DFT results

* Cr2 P1 (space group No. 225): DFT-LDA (remark: doubtful: it includes the strain energy of another functional's geometry) E_form -0.02 eV atom⁻¹
* Na5AuCl4 (space group C2/m): HSE03 calculated lowest direct band-gap energy E_dir 3.119 eV
* Pb1 Te1 (space group No. 194), +2% strain applied along the [0001] axis: GGA-PBEsol average volume per atom 34.1 A^3/atom; vs measured: unstrained Pb1 Te1 (Fm-3m): volume = 33.60 Å³/atom (diffraction)
* Cu2 S2 Se2 Sn1 Zn1 (space group No. 42): CAM-B3LYP calculated lowest direct band-gap energy E_dir 3.527 eV